DFT results

orthorhombic ScAlN2 (Pna2_1) was studied in GGA-PBE, where its D_calc equals 3.361 g cm⁻³, its avg. NN distance rNN equals 1.949 angstrom, its unit cell dimension a equals 5.794 angstrom, its cell parameter along the b axis equals 6.797 angstrom, its unit-cell parameter c equals 5.016 angstrom and its closest interatomic contact involving aluminum equals 1.895 angstrom.

trigonal Zr2SeTe3 (P3m1) (+2.4% uniaxial strain along [1-100]) was studied in rVV10, where its atomic volume equals 30.6 Å^3/atom.

Within rev-vdW-DF2, CdI2-type platinum(IV) selenide (-3% biaxial strain in the (0001) plane) is found to have an atomic volume of 21.1 Å^3/atom. When unstrained PtSe2 (P-3m1) is measured, the volume is 20.18 Å³/atom (diffraction).

Within PET-OMat-S (machine-learned potential), Si2CO6 (C2) (-1% biaxial strain in the (001) plane) is found to have an atomic volume of 10.5 Å^3/atom.

Within HSE, a free-standing 2D crystal of TiMoSe3Te (remark: doubtful: this k-mesh is coarse for a metal) is found to have an electron work function of 5.83 eV.

Within RPBE, Ge4S2SeTe (Cm) (+3% uniaxial strain along [001], other dimensions held) (remark: doubtful: it relaxed to a cell whose proportions differ from the given one's by over 8%) is found to have a CBM effective mass of 0.32 m0.

orthorhombic Pb2PNbO6 (Pmm2) was studied in MACE-MPA-0 (machine-learned potential), where its enthalpy of formation equals -1.82 eV per atom.

ZrRh (Pm-3m) was studied in r²SCAN (remark: doubtful), where its DOS within ~0.2 eV of EF equals 1.003 states/eV per atom and its ⟨vF⟩ equals 4.988 10⁵ m/s.

orthorhombic WNbO4 (Cmmm) was studied in GGA-PBE, where its enthalpy of formation equals -2.18 eV per atom.

Within DFT-LDA, hexagonal Pd3Ni3GeSi2 (P-6) (at 4 GPa) is found to have a DOS within ~0.2 eV of EF of 0.242 states/eV per atom.

tetragonal zirconium silicon telluride (ZrSiTe) (P4/nmm) was studied in r²SCAN (remark: doubtful: it relaxed to a cell whose proportions differ from the given one's by over 8%), where its elastic stiffness coefficient c33 equals 27.52 GPa, its elastic stiffness coefficient c44 equals 21.04 GPa, its polycrystalline Poisson's ratio ν (Hill average) equals 0.176, its polycrystalline P-wave velocity equals 3.881 km/s, its polycrystalline transverse sound velocity equals 2.433 km/s and its θD^el equals 280.0 K.

orthorhombic BaSrZr2O6 (Amm2) was studied in GGA-PBEsol, where its theoretical band gap Eg equals 3.18 eV.

Pb2NbTiO6 (P4/mmm) was studied in AM05, where its atomic volume equals 12.7 Å^3/atom.

Within GGA-PBEsol, tetragonal MgHg4S5 (I-4m2) is found to have a Voigt–Reuss–Hill shear modulus of 16.01 GPa, an isotropic Young's modulus in the Voigt–Reuss–Hill (VRH) scheme of 44.06 GPa, an elastic stiffness coefficient c11 of 88.11 GPa, an elastic stiffness coefficient c12 of 38.94 GPa, an elastic stiffness coefficient c13 of 53.41 GPa and an elastic stiffness coefficient c33 of 67.97 GPa.

Within DFT-LDA, rhombohedral Y2Zn17 (R-3m) (+2.4% uniaxial strain along [0001]) is found to have a theoretical band gap Eg of 0.00 eV.

Within HSE06@PBE, tetragonal lithium tetrathiophosphate (Li3PS4) (I-42m) (+2% uniaxial strain along [110]) is found to have a theoretical Eg^dir of 4.030 eV.

RuCoSnAl (P4mm) (-1% biaxial strain in the (001) plane) was studied in CHGNet 0.3.0 (machine-learned potential), where its atomic volume equals 14.4 Å^3/atom.

Within MACE-MPA-0 (machine-learned potential), monoclinic AuCo2AlO4 (C2/m) (remark: doubtful: it relaxed to a cell whose proportions differ from the given one's by over 8%; without LO-TO splitting) is found to have a maximum zone-center phonon frequency (no LO-TO splitting) of 854 cm^-1.

Within GGA-PBEsol, monoclinic GaAlO3 (Cm) (-0.75% biaxial strain in the (100) plane) is found to have an atomic volume of 9.9 Å^3/atom.

Within PET-OMAD-S (machine-learned potential), rhombohedral InAlS3 (R3c) (+3% shear strain between [11-20] and [0001]) is found to have an E_strained − E_unstrained of 1.780 meV per atom and a shear stress τ of 0.942 GPa.

tetragonal La2CuAl (P4/mmm) was studied in vdW-DF-cx, where its DOS within ~0.2 eV of EF equals 0.882 states/eV per atom and its ⟨vF⟩ equals 3.253 10⁵ m/s.

trigonal AgInOSe (P3m1) was studied in GGA-PBE, where its atomic volume equals 21.5 Å^3/atom.

orthorhombic VSi (Amm2) (-1% uniaxial strain along [001]) was studied in GGA-PBEsol, where its atomic volume equals 12.8 Å^3/atom.

Within GGA-PBEsol, Ta2Nb2V2C5N (Pm) (-1% biaxial strain in the (001) plane) is found to have a unit cell dimension a of 4.985 angstrom, a cell parameter along the b axis of 5.772 angstrom, a unit-cell parameter c of 5.086 angstrom, a D_calc of 9.259 g cm⁻³, an avg. NN distance rNN of 2.072 angstrom and a distance from niobium to the closest atom in its first coordination shell of 2.133 angstrom.

MgZn3O4 (Amm2) was studied in PBE0@PBE, where its theoretical Eg^dir equals 3.858 eV. When MgZn3O4 (alloy, P63mc) is measured, the band gap is 3.83 eV (film, optical absorption).

PbCdSTe (Pmm2) was studied in GGA-PBE (remark: doubtful), where its DOS within ~0.2 eV of EF equals 0.203 states/eV per atom.

rhombohedral Ga2CS (R3m) (-1% uniaxial strain along [0001]) was studied in GGA-PBE, where its hole effective mass mh* harmonically averaged over directions equals 0.286 m0, its E_strained − E_unstrained equals 0.560 meV per atom and its σ_uniaxial (tensile > 0) equals -1.080 GPa.

rutile titanium(IV) oxide (P4_2/mnm) (+1.5% biaxial strain in the (001) plane) was studied in GGA-PBEsol (remark: doubtful), where its CBM effective mass equals 0.81 m0. Experimentally, unstrained TiO2 (anatase, I41/amd) has an electron mass of 1 m_e (smallest effective mass, slightly oxygen-deficient).

monoclinic Co2Ni3Si10 (C2/m) (-2% biaxial strain in the (001) plane) was studied in GGA-PBE, where its unit cell dimension a equals 12.38 angstrom, its cell parameter along the b axis equals 3.732 angstrom, its unit-cell parameter c equals 9.366 angstrom, its D_calc equals 4.988 g cm⁻³, its avg. NN distance rNN equals 2.296 angstrom and its distance from nickel to the closest atom in its first coordination shell equals 2.312 angstrom.

Within GGA-PBE, a sheet of VHf2S6 is found to have an electron work function of 5.93 eV.

monoclinic SnSSe (Cc) (+1.6% uniaxial strain along [010]) was studied in GLLB-SC (remark: doubtful), where its hole effective mass mh* harmonically averaged over directions equals 0.700 m0.

SrFe2SnO6 (P4/mmm) was studied in GGA-PBE (remark: doubtful), where its DOS within ~0.2 eV of EF equals 0.321 states/eV per atom.